Calculations on the (110) surface of La2LuMg [Fm-3m] with r²SCAN yield a surface energy σ of 0.8 J/m^2.
Calculations on PbRh2Th2 [C2/c, monoclinic] with r²SCAN yield an average volume per atom of 23 Å³ per atom.
With r²SCAN, we obtain for PbFCl-type samarium oxychloride a ρ_calc of 6.24 g cm⁻³ and a decomposition energy ΔEd (compound minus competing phases) of -173 meV atom⁻¹.
Calculations on aluminum-doped 4H-SiC with a doping concentration of 10^18.8 cm⁻³, grown at 1950 °C, an anion share of 0.4 and a hydrogen pressure of 10^−1 bar with VASP (PBEsol) (remark: hydrogen from H2 or its compound with the anion, whichever gives it the lower chemical potential) yield a log10 of the p-type carrier density in 1/cm³ of 18.08, a log₁₀ of the charge carried by compensating defects in e per cm³ of 14.84 and a supersaturation Δμ of -1.08 eV.
Calculations on LiOH (lithium hydroxide) [P4/nmm, tetragonal] with r²SCAN yield a calculated E_gap of 4.9 eV.
With VASP (PBEsol), we obtain for CuGaSe2 grown at 950 °C with copper share 1 and anion share 1, incorporating 40% CuInSe2 and 10^19 lithium dopant atoms per cm³ a log₁₀ of the charge carried by compensating defects in e per cm³ of 20.2 and a supersaturation Δμ of -0.735 eV.
With a learned potential, on slabs that it relaxed and DFT didn't, we obtain for Cr3Li5O7 [P21/m, monoclinic] an area-weighted surface energy of the Wulff shape (MLIP-relaxed slabs, no DFT relaxation) of 0.81 J/m^2, a Wulff area fraction of the main facet family from slabs relaxed with a machine-learning potential but not with DFT of 54 %, an equilibrium morphology flatness from MLFF-optimised slabs without DFT re-optimisation of 2.8, an equilibrium morphology elongation (slabs optimised with an ML potential, not with DFT) of 1.02 and an equilibrium morphology sphericity (slabs optimised by ML potential, not by DFT) of 0.72.
With DD-r²SCANH with spin-orbit coupling, we obtain for Ag2TiO3 (silver titanate) [C2/m, monoclinic] a calculated E_gap of 2.5 eV.
Calculations on Tl3Th [Pm-3m, cubic] with r²SCAN yield an average volume per atom of 28 Å³ per atom.
With r²SCAN+rVV10, we obtain for LiCu2P2 [I4/mmm] an average volume per atom of 14 Å³ per atom. Experimentally, LiCu2P2 (I4/mmm) has a volume of 14.43 Å³/atom (diffraction).
Calculations on Ga2Zn2S5 [P-4, tetragonal] with r²SCAN+rVV10 yield a ρ_calc of 3.88 g cm⁻³, a decomposition energy ΔEd (compound minus competing phases) of 35 meV atom⁻¹ and an E_coh per atom of 3.63 eV/atom.
With r²SCAN, we obtain for C: diamond with 1 C and 3 H added, in charge state +1, structure c6eec4 an E − E_initial of -2.67 eV.